Calculated properties

Hf2TaSe6 [R-3] / rVV10 / formation enthalpy: -1.06 eV/atom
Co4RuZr5 [P4/mmm] / r²SCAN+rVV10 (remark: doubtful: it includes the strain energy of another functional's geometry) / formation enthalpy: -0.41 eV/atom
Cu2Bi2SrBaS6 [Amm2] / PET-OMat-S (machine-learned potential) / formation enthalpy: -0.91 eV/atom
La3NOS2 [C2/m] / PBEsol / formation enthalpy: -2.41 eV/atom
Ni10Mg2As3P [C2] / r²SCAN / formation enthalpy: -0.31 eV/atom
Ag3PO4 [R3c] / LDA (remark: doubtful: it includes the strain energy of another functional's geometry) / formation enthalpy: -1.22 eV/atom; vs experimental value: Ag3PO4 (P-43n): formation enthalpy = -1005 kJ/mol (298 K)
Cu3Co2Zr3 [P-62m] / LDA (remark: doubtful: it includes the strain energy of another functional's geometry) / formation enthalpy: -0.22 eV/atom
Cu3KRb2P2 [R-3m] / HSE06 / formation enthalpy: -0.37 eV/atom
chalcostibite CuSbS2 / LAK (remark: doubtful: it includes the strain energy of another functional's geometry) / formation enthalpy: -0.36 eV/atom; vs experimental value: formation enthalpy = -126.9 kJ/mol, or -0.3288 eV/atom (powder, 298 K, EMF with a Cu+ solid electrolyte)
LiRbH2Br3Cl [P1] / PBEsol / formation enthalpy: -1.14 eV/atom
Rh2AsBi [P21/c] / PBEsol / formation enthalpy: -0.36 eV/atom
W6Si3CN2 [P2] / LDA (remark: doubtful: it includes the strain energy of another functional's geometry) / formation enthalpy: -0.20 eV/atom
Ag2SiTe3 [Cmc21] / PET-OMat-S (machine-learned potential) / formation enthalpy: -0.08 eV/atom
Ta5Hf2C7 [R-3m] / HSE06 / formation enthalpy: -0.86 eV/atom
Ru2BaO6 [Pbam] / MACE-MPA-0 (machine-learned potential) / formation enthalpy: -1.53 eV/atom
SnHgSr [P63mc] / HSE06 (remark: doubtful: it includes the strain energy of another functional's geometry) / formation enthalpy: -0.61 eV/atom
ZrSe2Cl2 [C2/m] / PET-OMAD-S+D3(BJ) (machine-learned potential) / formation enthalpy: -1.39 eV/atom
ZnNiTi4 [P4/mmm] / r²SCAN+rVV10 (remark: doubtful: it includes the strain energy of another functional's geometry) / formation enthalpy: -0.25 eV/atom
HfRhPdSn [F-43m] / PET-OMAD-S (machine-learned potential) / formation enthalpy: -0.75 eV/atom
SnIn5Au3 [Imm2] / r²SCAN+SOC (remark: doubtful: it includes the strain energy of another functional's geometry) / formation enthalpy: -0.29 eV/atom
Sb2SSe2 [R-3m], sheet, 1 layer / LDA / formation enthalpy: -0.28 eV/atom
Sn4In2NiSc2 [Cmmm] / LDA (remark: doubtful: it includes the strain energy of another functional's geometry) / formation enthalpy: -0.38 eV/atom
BaAs3 [C2/m] / RPA@r²SCAN / formation enthalpy: -0.74 eV/atom
NiMg2Br6 [C2/m] / PET-OMat-S+D3(BJ) (machine-learned potential) / formation enthalpy: -1.39 eV/atom